Calculated properties

| formula | space group | system | expt. | theory | remark | result |
|---|---|---|---|---|---|---|
| monoclinic HfTi5C3(1 1 -1) surface | No. 12 | - | - | DFT-r2SCAN | - | E_surf 2.65 J/m^2 |
| monoclinic Bi3Se2S2 | No. 12 | - | - | DFT-r2SCAN | - | transport spin polarisation Pt (negative for minority spin) 0.00 %; minimum plasma energy ħω_p over all directions 1.45 eV; intraband plasma frequency maximised over crystal directions 4.35 eV; ρλ product 30.1 10⁻¹⁶ Ω m²; (ρλ)_min (best transport axis) 16.2 10⁻¹⁶ Ω m²; resistivity–mean free path product along the least favorable axis 95.5 10⁻¹⁶ Ω m² |
| rhombohedral Pb2SeS | No. 166 | - | PbS0.5Se0.5 (alloy, Fm-3m): band gap = 0.33 eV (300 K) | DFT-HSE06 | - | computed band gap 0.76 eV |
| SnWO4 | Pnna | - | - | AMSET without the carriers' screening of phonons (r²SCAN's bands fitted to HSE06's, with spin-orbit coupling) | - | relative contribution of polar optical phonons to electron scattering in the pure crystal at 900 K 88 %; best-to-worst-axis S²σ ratio at 900 K from AMSET, at the electron concentration that maximizes the best-axis S²σ 29.5; peak n-type thermoelectric power factor S²σ at 900 K along the most favorable axis, from AMSET 5.4 μW/(cm K²); electrical conductivity at an electron concentration of 10¹⁹ cm⁻³ and 900 K (AMSET) 2 S/cm; electron drift mobility μ computed using AMSET at a carrier density of 10¹⁹ cm⁻³ and 900 K 1 cm²/Vs |
| ZnAs | Pbca | - | thermal conductivity = 2 W/(m K) (295 K, total conductivity measured at 2-400 K) | DFT-r2SCAN | - | κ_lat along the a axis at room temperature from the phonon Boltzmann equation in r2SCAN 2.88 W/m-K; κph(300 K) parallel to b from the Peierls–Boltzmann equation at the r²SCAN level 3.57 W/m-K; κph ∥ c (300 K, BTE, r2SCAN) 3.47 W/m-K; Λ50 at room temperature (phonon BTE, r2SCAN) 86.9 nm; isotropic average of the lattice thermal conductivity tensor at room temperature without isotopic disorder (phonon Boltzmann equation, r2SCAN meta-GGA) 3.33 W/m-K; proportion of heat-carrying phonon scattering due to four-phonon interactions in an r2SCAN BTE calculation at room temperature 8.1 % |
| hexagonal Hf4Al3 | No. 191 | - | - | DFT-r2SCAN | - | shear modulus μ 98 GPa; elastic modulus (E) 233 GPa |
| rhombohedral Li2BaPt | No. 160 | - | - | DFT-r2SCAN | - | RMS Fermi velocity vF,rms 3.95 10⁵ m/s; a-axis plasma frequency 2.07 eV; b-axis plasma frequency 2.07 eV; ωp,c 2.03 eV |
| orthorhombic Sc7In3 | No. 65 | - | - | DFT-r2SCAN | - | largest site-resolved magnetic moment 0.53 μB; spontaneous magnetization 0.00 T; magnitude of the spin polarization at the Fermi level 0.00 %; energy by which FM order is favored over the best competing order -10 meV per magnetic atom |
| rhombohedral Zr2BS | No. 166 | - | - | DFT-r2SCAN | - | E_f -1.36 eV atom⁻¹ |
| rhombohedral Rb2SnAs2O6 | No. 166 | - | - | r²SCAN+rVV10 | - | ¹¹⁹Sn QS 0.04 mm/s |
| chalcopyrite ZnSnAs2 | I-42d | temperature: 300, bands: hse06, carriers: electrons, doping: 19 | - | AMSET without the carriers' screening of phonons (r²SCAN's bands fitted to HSE06's, with spin-orbit coupling) | - | μn at room temperature from AMSET 9890 cm²/Vs; electron mobility μe at room temperature along the second-highest-mobility axis (AMSET) 9838 cm²/Vs; relative contribution of polar optical phonons to electron scattering in the pure crystal at room temperature 95 %; Fröhlich scattering rate for electrons in the pristine material at room temperature 3.2 per ps; electron drift mobility μ computed using AMSET at a carrier density of 10¹⁹ cm⁻³ and 300 K 1698 cm²/Vs; electrical conductivity at an electron concentration of 10¹⁹ cm⁻³ and 300 K (AMSET) 2721 S/cm |
| Ag2SnSeS2 | Cmc21 | - | - | DFT-HSE06 | - | E_f -0.33 eV atom⁻¹ |
| trigonal LuCuS2 | No. 156 | - | - | DFT-r2SCAN | - | E_f -1.56 eV atom⁻¹ |
| monoclinic Ir3Si5 | No. 14 | - | - | DFT-r2SCAN | - | Λ50 at room temperature (phonon BTE, r2SCAN) 125.8 nm; proportion of heat-carrying phonon scattering due to four-phonon interactions in an r2SCAN BTE calculation at room temperature 1.7 % |
| orthorhombic InSbS | No. 62 | - | - | HSE06+D3 | relaxed again to a volume 9% smaller than its try's, with a line 90% as strong at 193 cm⁻¹ | ω of the strongest Raman mode in HSE06 175 cm^-1 |
| cubic Nb6InSb(2 2 1) surface | No. 200 | - | - | DFT-r2SCAN | - | E_surf 2.04 J/m^2 |